Simulation summary

Zr3Au (P4/mmm)
functional: r²SCAN
volume: 22 Å³ per atom
experiment: Zr3Au (Pm-3n): volume = 20.64 Å³/atom (diffraction)

YScAl2N4 (P4mm)
functional: r²SCAN
lowest optical phonon at the zone centre (negative if imaginary): -236.5 cm⁻¹